Crystal & Space group & Case & lab value & Functional & Remark & Calculated band gap [eV] \\
\hline
Au3Sn4 & R-3m, rhombohedral & - & - & optB88-vdW & - & 0.0 \\
C4O6 & P21/c, monoclinic & - & - & HSE06+D3(BJ) & - & 4.9 \\
BaNa2GeSSe3 & Cm, monoclinic & - & - & HSE06 & - & 2.8 \\
scheelite-type CaMoO4 & I41/a & +1.6% biaxial strain in the (100) plane & unstrained CaMoO4 (tetragonal scheelite, I41/a): band gap = 3.79 eV (powder, UV-vis diffuse reflectance) & HSE06 & - & 5.0 \\
BaP2O4H4 & Ccce, orthorhombic & +1% axial strain in the [001] direction & - & rev-vdW-DF2 & - & 4.9 \\
Xe (xenon) & Fm-3m, cubic & - & Xe (solid, Fm-3m): band gap = 9.33 eV & GLLB-SC & - & 10.8 \\
In3Te4 & R-3m, rhombohedral & +1.5% axial strain in the [0001] direction & - & rVV10 & - & 0.0 \\
FeNi4PdSb & P4/mmm, tetragonal & - & - & PBEsol & - & 0.0 \\
Hf6N6TeS2 & P-31m, trigonal & - & - & HSE06 & - & 1.4 \\
Sc2InSbO6 & R3, rhombohedral & - & - & HSE06 & - & 3.1 \\
Nb3Mn5Co3Zn & P3m1, trigonal & +1.5% [0001] uniaxial strain, lateral dimensions fixed & - & r2SCAN & doubtful & 0.0 \\
Cu6Pb & R-3m, rhombohedral & - & - & SCAN & - & 0.0 \\